First-principles data

Nb3W [P4/mmm]; DFT-r2SCAN; bulk modulus B0: 203 GPa
SnPd2Li [Fm-3m]; PET-OMAD-S (machine-learned potential); bulk modulus B0: 116 GPa
RuWAlC [P-6m2]; DFT-PBEsol; bulk modulus B0: 260 GPa
Al5Ag [P2/m]; DFT-PBEsol; bulk modulus B0: 88 GPa
Al2GaAsSb2 [I-4m2]; DFT-PBEsol; bulk modulus B0: 58 GPa
ordered TaAs0.5P0.5 [Pc]; DFT-PBEsol; bulk modulus B0: 205 GPa
rock-salt AgBr [Fm-3m]; PET-OMAD-S (machine-learned potential); bulk modulus B0: 51 GPa; vs experiment: bulk modulus = 40.6 GPa
antifluorite Li2S [Fm-3m]; DFT-PBEsol; bulk modulus B0: 42 GPa; vs experiment: bulk modulus = 52 GPa
InBN2 [P-4m2]; DFT-PBE; bulk modulus B0: 205 GPa
Co6LuYB4 [P6/mmm]; PET-OMAD-S (machine-learned potential); bulk modulus B0: 211 GPa
half-Heusler NiZrGe; PET-OMat-S (machine-learned potential); bulk modulus B0: 139 GPa
WTiTaC3 [I4mm]; PET-OMAD-S (machine-learned potential); bulk modulus B0: 299 GPa
ordered W0.25Mo0.75 [P2/m]; DFT-r2SCAN; bulk modulus B0: 284 GPa
gold; DFT-r2SCAN; bulk modulus B0: 154 GPa; vs experiment: bulk modulus = 180 GPa (fcc)
Hg4TeS3 [P-43m]; DFT (LDA); bulk modulus B0: 60 GPa
Sn2CuAg [P-3m1]; DFT-PBEsol; bulk modulus B0: 83 GPa
K4H3F [Pm-3m]; DFT-PBEsol; bulk modulus B0: 19 GPa
GaSc2Cu3O6 [C2/m]; PET-OMAD-S (machine-learned potential); bulk modulus B0: 149 GPa
lithium fluoride, 5 GPa; DFT-PBE; bulk modulus B0: 88 GPa; vs experiment: LiF (Fm-3m) at ambient pressure: bulk modulus = 67.1 GPa
ordered Zn0.5Hg0.5Se [P3m1]; PBE+D3(BJ); bulk modulus B0: 53 GPa
magnesia, (001) plane strained biaxially by -0.5%; DFT-PBEsol; bulk modulus B0: 162 GPa; vs experiment: unstrained MgO (Fm-3m): bulk modulus = 162.2 GPa (298 K, isothermal)
NbTi3N4 [P4/mmm]; GFN1-xTB (tight binding); bulk modulus B0: 250 GPa
aluminium nitride, (0001) plane strained biaxially by +4.5%; DFT-PBEsol; bulk modulus B0: 152 GPa; vs experiment: unstrained AlN (wurtzite, P63mc): bulk modulus = 207.9 GPa
B2 nickel monoaluminide, 5 GPa; PET-OMAD-S (machine-learned potential); bulk modulus B0: 178 GPa; vs experiment: NiAl (Pm-3m) at ambient pressure: bulk modulus = 158 GPa